Calculated properties

DFT-PBEsol gives WS2 [Pnma] a density of 7.791 g/cm³, a mean distance to the nearest neighbour of 2.345 Å, a lattice constant a of 5.838 Å, a lattice constant b of 3.218 Å, a lattice constant c of 11.25 Å and a shortest distance from W to another atom of 2.341 Å. In experiments on WS2 (P63/mmc), the density is 7.6 g/cm³.
GFN1-xTB (tight binding) predicts that Al3Ga3As5Sb [Cm, No. 8] (+1% biaxial strain in the (001) plane) has an energy relative to the unstrained cell of 1.695 meV/atom and a mean in-plane stress, positive in tension of 1.125 GPa.
DFT-PBE predicts that MoW2 [P-3m1, No. 164] has a lowest optical phonon at the zone centre (negative if imaginary) of 155.9 cm⁻¹.
DFT-PBE predicts that HfZr3Se8 [P-4m2, No. 115] (remark: doubtful: it includes the strain energy of another functional's geometry) has a formation energy of -1.06 eV per atom.
DFT-PBE gives nitratine (NaNO3) a formation energy of -1.02 eV per atom. As measured, it has a formation enthalpy of -468 kJ/mol (298 K).
PET-OMat-S (machine-learned potential) gives Sn6C5Ge [P3m1] (at 2 GPa) a volume of 17.8 Å³ per atom.
DFT (LDA) gives GaSbO4 [P3_121, No. 152] (remark: doubtful) a hole mass (harmonic mean over directions) of 3.500 m_e.
DFT (LDA) gives TiZrN2 [R-3m, No. 166] a lattice constant a of 3.088 Å, a lattice constant c of 15.08 Å, a density of 6.685 g/cm³, a mean distance to the nearest neighbour of 2.156 Å, a shortest distance from Ti to its first shell of neighbours of 2.130 Å and a longest distance from Ti to its first shell of neighbours of 2.130 Å.
DFT-PBE predicts that Ga2Sb2SeSTe4 [Imm2, No. 44] (remark: doubtful: it includes the strain energy of another functional's geometry) has a formation energy of -0.08 eV per atom.
DFT-PBE predicts that Er3FeGe3 [Cmcm] has a lattice constant a of 4.077 Å, a lattice constant b of 10.40 Å and a lattice constant c of 13.44 Å.
GW (G0W0@PBE) predicts that SnZrS2Se2 [P3m1, No. 156] has a calculated band gap of 1.21 eV.
PET-OMat-S (machine-learned potential) predicts that PtRu5 [P-6m2, No. 187] has a formation energy of 0.01 eV per atom.
DFT-PBEsol predicts that ZrSiO4 [Pmc2_1, No. 26] has a formation energy of -2.93 eV per atom. When ZrSiO4 (I41/amd) is measured, the formation enthalpy is -2034 kJ/mol.
DFT-PBEsol gives NiIrGeSi [Pm, No. 6] a formation energy of -0.51 eV per atom.
DFT-PBEsol gives NbTaC [P3m1, No. 156] a density of states within about 0.2 eV of the Fermi level of 0.290 states/eV per atom and a mean Fermi velocity of 3.518 10⁵ m/s.
hybrid DFT (HSE06) predicts that SnHfSr2O6 [C2/m, No. 12] has a calculated smallest direct gap of 5.945 eV.
rigid-ion Morse (force field) gives BaSiO3 [Amm2, No. 38] (+1% biaxial strain in the (001) plane) a volume of 13.6 Å³ per atom.
DFT (r2SCAN) gives a 2D sheet of Mn2SbPSe6 (remark: not the ground state; doubtful) a work function of 4.72 eV.
r²SCAN+rVV10 predicts that K2HN [R3m, No. 160] has a volume of 20.1 Å³ per atom.
DFT-PBE gives B27 TiSi a volume of 14.9 Å³ per atom.
EAM (force field) predicts that Ni3PtFe4 [C2/m, No. 12] has a volume of 11.5 Å³ per atom.
DFT (LDA) gives a 2D sheet of ScSbSe2Te an electron affinity of 5.33 eV.
WC gives Ti2SiGe [C2/m, No. 12] (-3.6% biaxial strain in the (010) plane) a density of states within about 0.2 eV of the Fermi level of 0.479 states/eV per atom.
DFT-PBE predicts that Sn2GeSe3 [P-3m1, No. 164] (-2.25% biaxial strain in the (0001) plane, other dimensions held) has a mean distance to the nearest neighbour of 2.899 Å, a shortest distance from Ge to its first shell of neighbours of 2.829 Å and a longest distance from Ge to its first shell of neighbours of 2.829 Å.